Calculated properties

gadolinium nickel oxide (GdNi2O4) (space group Fd-3m, #227) was studied in r2SCAN+U, where its slope of ln(magnetic moment) vs. ln(volume) equals 0.21 and its bulk modulus of elasticity equals 161 GPa.

Within r2SCAN+U, VO2(M1) (space group P2_1/c, #14) is found to have a slope of ln(magnetic moment) vs. ln(volume) of 0.70 and a bulk modulus of elasticity of 208 GPa. As measured, it has a bulk modulus of 194 GPa (monoclinic M1, single crystal, 300 K, single-crystal XRD equation of state).

intermetallic CaCo4In6 (space group I-42m, #121) was studied in DFT (r2SCAN), where its slope of ln(magnetic moment) vs. ln(volume) equals 0.94 and its bulk modulus of elasticity equals 80.0 GPa.

Within r2SCAN+U, Cu3Mn3Te2O16 (space group Cm) is found to have a slope of ln(magnetic moment) vs. ln(volume) of 0.29 and a bulk modulus of elasticity of 119 GPa.